| formula | space group | case | method | remark | result | measured |
|---|---|---|---|---|---|---|
| fcc Au | - | - | GGA-PBEsol | - | volume per atom 17.0 Å³/atom | volume 16.96 Å³/atom (diffraction) |
| La$_{5}$Sn$_{3}$Cl | P6$_{3}$/mcm | - | GGA-PBEsol | - | ΔE$_{f}$ -1.09 eV/atom | - |
| Mg3ZnO4 | Pm-3m | - | GGA-PBE | doubtful: it includes the strain energy of another functional's geometry | E$_{mix}$ (ref. ZnO and MgO, both Fm$\bar{3}$m) -5.136 meV atom⁻¹ | - |
| Sc3InAl2N6 | P3m1 | neutral N vacancy (site 4 of 6), 48-atom cell, from the pure elements | GGA-PBEsol | - | formation energy E$_{f}$ 1.79 eV | - |
| TiAlN$_{2}$ | P3m1 | (11$\bar{2}$0) slab, thickness t = 7.9 Å | PET-OMat-S (machine-learned potential) | - | specific surface energy 1.62 J/m^2 | - |
| TiSiCO$_{6}$ | P2 | - | rSCAN | doubtful: it includes the strain energy of another functional's geometry | E$_{mix}$ (ref. TiSi$_{2}$O$_{6}$ and TiC$_{2}$O$_{6}$, both C222) -1.551 meV atom⁻¹ | - |
| Al4P2AsSb | Pmm2 | - | GGA-PBE | doubtful | orientationally averaged electronic relative permittivity ε$_{r}$,∞ 9.646; direction-averaged n(0) 3.106 | - |
| CrSiTe$_{3}$ | R$\bar{3}$ | - | r2SCAN+rVV10 | - | ΔE$_{f}$ -0.33 eV/atom | - |
| ZrO$_{2}$ | Pca2$_{1}$ | (100) slab, thickness t = 13.1 Å | optB88-vdW | doubtful: it includes the strain energy of another functional's geometry | specific surface energy 1.64 J/m^2 | ZrO2 (monoclinic, P21/c): mean surface energy 1.9 J/m² (surface enthalpy, derived from experimental data) |
| Tl$_{3}$GaAl$_{4}$ | R$\bar{3}$m | - | MACE-MPA-0 (machine-learned potential) | - | volume per atom 23.0 Å³/atom | - |
| Co | Fm$\bar{3}$m | (001) slab, thickness t = 15.8 Å | WC | - | work function φ 4.72 eV | Co (fcc, Fm-3m): work function 5 eV |
| BaZrAl4Si4 | P2/m | - | GGA-PBE | - | ΔE$_{f}$ -0.19 eV/atom | - |
| HfSnO4 | Cmmm | Al substituting for Sn, under +1.6% of biaxial strain in the (100) plane ({110} on the underlying tetragonal axes), 1 in 4 | GGA-PBE | doubtful | total magnetic moment per cell 0.183 Bohr magnetons; maximum local spin moment 0.017 Bohr magnetons | - |
| MgCdI$_{4}$ | C2/m | 2D form, 2 ML | PBE0@PBE | - | E$_{vac}$ − E$_{VBM}$ 7.27 eV | - |
| In4AlPAs4 | R3m | (11-20) surface, 6.4 Å film | GGA-PBE | - | electron affinity χ 4.49 eV | - |
| In$_{2}$GaAl$_{2}$As$_{5}$ | Cm | $\mathrm{Al_{As}}^{×}$ center (next to 4 In), 30-site supercell, all Δμ = 0 relative to the elemental phases | GGA-PBEsol | doubtful | formation energy E$_{f}$ 2.12 eV | - |
| rock-salt TaC | Fm$\bar{3}$m | - | r2SCAN+D3(BJ)-ATM | - | volume per atom 11.0 Å³/atom | volume 11.04 Å³/atom (diffraction) |
| RbSmTe$_{2}$ | R$\bar{3}$m | - | WC | - | net magnetic moment μ 1.26 μB/atom | - |
| Pt$_{2}$GeSi | P2$_{1}$/m | $\mathrm{Zn_{Pt}}$ center (site 2 of 2), dopant: Zn, 25% | revTPSS | - | density of states within about 0.4 eV of the Fermi energy 0.280 states/eV per atom | - |
| zinc-blende InAs | - | - | GGA-PBE | - | compression modulus 49 GPa | bulk modulus 58.4 GPa |
| Nb$_{2}$CN | P3m1 | (11$\bar{2}$0) slab, thickness t = 8.1 Å | GGA-PBEsol | - | density of states within about 0.2 eV of the Fermi energy 0.544 states/eV per atom | - |
| antifluorite Li$_{2}$S | - | - | GGA-PBE | - | volume per atom 15.4 Å³/atom | volume 15.62 Å³/atom (diffraction) |
| CoCu | P$\bar{6}$m2 | (11$\bar{2}$0) slab, thickness t = 8.6 Å | GGA-PBEsol | - | specific surface energy 2.30 J/m^2 | - |
| Pb$_{2}$SSe | R$\bar{3}$m | - | SCAN | - | computed minimum direct energy gap 0.680 eV | PbS0.5Se0.5 (alloy, Fm-3m): band gap 0.33 eV (300 K) |
| La$_{2}$Ni$_{2}$In | P4/mbm | - | r²SCAN | - | volume per atom 22.5 Å³/atom | - |
| Cd$_{4}$Te$_{3}$Se | P6$_{3}$mc | - | PET-MAD-S 1.6+D3(BJ) (machine-learned potential) | - | ΔE$_{f}$ -0.58 eV/atom | - |
| Pt$_{3}$Se$_{4}$Te$_{2}$ | P3m1 | - | rev-vdW-DF2 | - | density of states within about 0.2 eV of the Fermi energy 0.347 states/eV per atom | - |
| cubic ZrOS | - | (001) slab, thickness t = 8.6 Å | HSE06@PBE | - | computed minimum direct energy gap 3.500 eV | - |
| orthorhombic Cu2GeSe3 | Imm2 | (010) surface, 17.8 Å film | GGA-PBE | - | average nearest-neighbor distance ⟨d$_{NN}$⟩ 2.395 Å; geometric slab thickness excluding atomic radii 16.03 Å; min. internuclear distance 2.360 Å | - |
| GeSiC$_{2}$ | R3m | (11$\bar{2}$0) slab, thickness t = 4.7 Å | GGA-PBE | doubtful: it includes the strain energy of another functional's geometry | specific surface energy 1.69 J/m^2 | - |
| ZrTi$_{3}$O$_{8}$ | Cmmm | - | revPBE | doubtful: it includes the strain energy of another functional's geometry | ΔE$_{f}$ -2.88 eV/atom | - |
| Li$_{4}$CaCdGe$_{2}$ | R$\bar{3}$m | - | GGA-PBEsol | - | density of states within about 0.4 eV of the Fermi energy 0.254 states/eV per atom | - |